HSE06 hybrid DFT predicts that NaGeCl3 (R-3) has a computed minimum direct band gap of 4.60 eV.

HSE06 hybrid DFT predicts that ordered RbW$_{1.5}$Mo$_{1.5}$Te$_3$ (#174) has a computed minimum direct band gap of 0.66 eV.

r²SCAN+rVV10 predicts that Zn$_2$VN$_3$ (#36) has a computed minimum direct band gap of 1.62 eV. As measured, Zn2VN3 (alloy, P63mc) has a band gap of 2.15 eV (film, optical transmittance edge).

r2SCAN meta-GGA predicts that Cs2CuAuSe6 (C2) has a computed minimum direct band gap of 1.18 eV.

HSE06 hybrid DFT predicts that Cs$_2$TlInCl$_6$ (#225) has a computed minimum direct band gap of 3.96 eV.

r²SCANh gives LuSBr (#166) a computed minimum direct band gap of 4.16 eV, a density of 5.71 g cm⁻³ and a decomposition energy (negative if stable) of 120 meV atom⁻¹. Experiment gives LuSBr (FeOCl type, Pmmn) a density of 5.67 g/cm³ (X-ray density).

HSE06 hybrid DFT predicts that CsAu$_2$As (#74) has a computed minimum direct band gap of 2.05 eV.

HSE06 hybrid DFT predicts that K$_6$BiH$_2$Br (#31) has a computed minimum direct band gap of 1.92 eV.

HSE06 hybrid DFT predicts that BaTiO$_3$ (#217) has a computed minimum direct band gap of 3.71 eV. Experiment gives BaTiO3 (tetragonal, P4mm) a smallest direct gap of 3.13 eV (single crystal, 298 K, from k^2 extrapolation, optical absorption edge).

HSE06 hybrid DFT predicts that Au$_3$SeBr (#160) has a computed minimum direct band gap of 3.10 eV.

HSE06 hybrid DFT predicts that LiZrAsS (#156) has a computed minimum direct band gap of 1.42 eV and a density of 4.04 g cm⁻³.

HSE06 hybrid DFT gives Ho$_2$PoS$_2$ (#71) (remark: 4f levels left out) a computed minimum direct band gap of 2.48 eV.

r²SCANh predicts that Ba2SiS4 (Pnma) has a computed minimum direct band gap of 3.81 eV, a density of 3.20 g cm⁻³ and a decomposition energy (negative if stable) of 90 meV atom⁻¹. When Ba2SiS4 (orthorhombic, Pnma) is measured, the density is 3.93 g/cm³ (X-ray density).

HSE06 hybrid DFT predicts that LiBPO$_4$F (#9) has a computed minimum direct band gap of 8.69 eV.

DFT (PBE) predicts that KCrOF$_2$ (#51) has a computed minimum direct band gap of 0.34 eV.

r²SCAN+rVV10 predicts that NaCuFe$_2$Se$_4$ (#8) has a computed minimum direct band gap of 0.85 eV.

HSE06 hybrid DFT gives PuF$_4$ (#114) a computed minimum direct band gap of 3.67 eV and a density of 7.91 g cm⁻³. Experimentally, PuF4 (C2/c) has a density of 7.1 g/cm³.

HSE06 hybrid DFT predicts that ScUO$_4$ (#166) has a computed minimum direct band gap of 2.84 eV.

r2SCAN meta-GGA predicts that PbCdTi$_2$O$_6$ (#148) has a computed minimum direct band gap of 3.45 eV.

HSE06 hybrid DFT predicts that NaZrAsSe (#160) has a computed minimum direct band gap of 1.57 eV, a density of 4.79 g cm⁻³ and a decomposition energy (negative if stable) of 67 meV atom⁻¹.

HSE06 hybrid DFT gives ordered K$_{1.25}$Na$_{0.75}$O (#121) a computed minimum direct band gap of 3.22 eV and a density of 2.42 g cm⁻³.

HSEsol gives BaGeTeO6 (P312) a computed minimum direct band gap of 5.41 eV, a density of 5.60 g cm⁻³ and a decomposition energy (negative if stable) of -56 meV atom⁻¹.

HSEsol predicts that MgCdPN$_3$ (#9) has a computed minimum direct band gap of 4.35 eV and a density of 5.07 g cm⁻³.

HSE06 hybrid DFT gives AgAu$_2$SI (#129) a computed minimum direct band gap of 1.11 eV.

r2SCAN meta-GGA predicts that KMn$_2$Zn$_2$As$_3$ (#51) has a computed minimum direct band gap of 1.08 eV.

r²SCANh predicts that La$_2$O$_3$ (#167) has a computed minimum direct band gap of 5.31 eV and a density of 6.16 g cm⁻³. Measurements on La2O3 (C-form, Ia-3) find an optical gap of 5.6 eV (film, onset of strong absorption, UV absorption edge). Measurements on La2O3 (P-3m1) find a density of 6.51 g/cm³ (theoretical full density).

HSEsol predicts that CuAlSnS$_4$ (#16) has a computed minimum direct band gap of 1.66 eV, a density of 3.81 g cm⁻³ and a decomposition energy (negative if stable) of 65 meV atom⁻¹. In experiments on CuAlSnS4 (α, cubic), the density is 4.08 g/cm³ (direct density measurement).

HSE06 hybrid DFT predicts that Au$_2$O$_3$ (#43) has a computed minimum direct band gap of 2.86 eV.

HSE06 hybrid DFT gives scheelite-type YTaO$_4$ a computed minimum direct band gap of 6.38 eV. Experiment gives YTaO4 (C2/c) a band gap of 5.0 eV (transmittance).

HSE06 hybrid DFT predicts that Cs4Ge9 (I4mm) has a computed minimum direct band gap of 2.38 eV.

DFT (PBE) gives CaLu2MgO5 (Cmcm) a computed minimum direct band gap of 3.82 eV.

HSE06 hybrid DFT predicts that NaSiON (#29) has a computed minimum direct band gap of 5.64 eV.